Within r²SCAN, ScPt2In (space group R-3m) is found to have a formation energy per atom of -0.96 eV atom⁻¹.

Within r²SCAN, Sc2OsGa (space group P4/mmm, tetragonal) is found to have a formation energy per atom of -0.64 eV atom⁻¹.

Within r²SCAN, Sr4Pt3Ge5 (space group R3, rhombohedral) is found to have a formation energy per atom of -0.85 eV atom⁻¹.

Within r²SCAN, TmAgSn (space group P-62m, hexagonal) is found to have a formation energy per atom of -0.59 eV atom⁻¹.

ZrMoP (space group P-62m, hexagonal) was studied in GGA-PBE, where its formation energy per atom equals -1.01 eV atom⁻¹.

SmIr (space group Pm-3m, cubic) was studied in r²SCAN, where its formation energy per atom equals -0.73 eV atom⁻¹.

Zr3Pb (space group Pm-3n) was studied in GGA-PBE, where its formation energy per atom equals -0.17 eV atom⁻¹.

Within r²SCAN, Li8Sb2Te (space group Immm, orthorhombic) is found to have a formation energy per atom of -0.84 eV atom⁻¹.

Within r2SCAN+rVV10, Cs2AcSe2 (space group R-3m) is found to have a formation energy per atom of -1.66 eV atom⁻¹.

Within r2SCAN+U, Na2MnSiO4 (space group Pc, monoclinic) is found to have a formation energy per atom of -2.48 eV atom⁻¹.

Within r²SCAN, IrIn4 (space group Cmmm, orthorhombic) is found to have a formation energy per atom of -0.12 eV atom⁻¹.

antiperovskite Sc3SnC was studied in GGA-PBE, where its formation energy per atom equals -0.80 eV atom⁻¹.

KAtF6 (space group Fm-3m, cubic) was studied in PBE0, where its formation energy per atom equals -2.10 eV atom⁻¹.

Within HSEsol, AgBS2 (space group P-4m2, tetragonal) is found to have a formation energy per atom of -0.26 eV atom⁻¹.

Within r2SCAN+rVV10, TlNiCl3 (space group P63/mmc, hexagonal) is found to have a formation energy per atom of -1.17 eV atom⁻¹.

Within r²SCAN, Cs2CuAs2O7 (space group Imm2, orthorhombic) is found to have a formation energy per atom of -1.51 eV atom⁻¹.

NaLu4O4I5 (space group Pm, monoclinic) was studied in GGA-PBE, where its formation energy per atom equals -2.38 eV atom⁻¹.

Experimentally, Ca2Si (Pnma) has a formation enthalpy of -168 kJ/mol (powder, 298 K, Knudsen effusion mass spectrometry and microbalance). antifluorite Ca2Si was studied in r2SCAN+rVV10, where its formation energy per atom equals -0.54 eV atom⁻¹.

Within r2SCAN+D4, H3IO2 (space group P-1, triclinic) is found to have a formation energy per atom of -0.75 eV atom⁻¹.

Within r2SCAN+U, LaNiO2(OH) (space group Pmc21) is found to have a formation energy per atom of -2.20 eV atom⁻¹.

Within r²SCAN, Cu7Mn3O10 (space group C2/m, monoclinic) is found to have a formation energy per atom of -1.15 eV atom⁻¹.

Within r²SCAN, KLiFe2O4 (space group P6322) is found to have a formation energy per atom of -1.84 eV atom⁻¹.

LiAgAs2S4 (space group P1, triclinic) was studied in r²SCAN, where its formation energy per atom equals -0.42 eV atom⁻¹.

TiTaSe (space group P4/nmm) was studied in optB86b-vdW, where its formation energy per atom equals -0.77 eV atom⁻¹.

CuNiF6 (space group P-1, triclinic) was studied in r²SCAN, where its formation energy per atom equals -1.79 eV atom⁻¹.

Li3YI6 (space group C2/m) was studied in HSE06+D3, where its formation energy per atom equals -1.47 eV atom⁻¹.

NH4P (space group P-1, triclinic) was studied in PBE+D3, where its formation energy per atom equals -0.12 eV atom⁻¹.

WMn2FeP4 (space group Cc, monoclinic) was studied in r²SCAN, where its formation energy per atom equals -0.43 eV atom⁻¹.

GdPd2Bi (space group Fm-3m) was studied in GGA-PBE, where its formation energy per atom equals -0.72 eV atom⁻¹.

BiMnO3 (space group Cc) was studied in r2SCAN+U, where its formation energy per atom equals -1.68 eV atom⁻¹.

Within r²SCAN, BaNiCrS3 (space group Cmcm, orthorhombic) is found to have a formation energy per atom of -1.28 eV atom⁻¹.

Within r²SCAN, NiIrB (space group Fdd2, orthorhombic) is found to have a formation energy per atom of -0.22 eV atom⁻¹.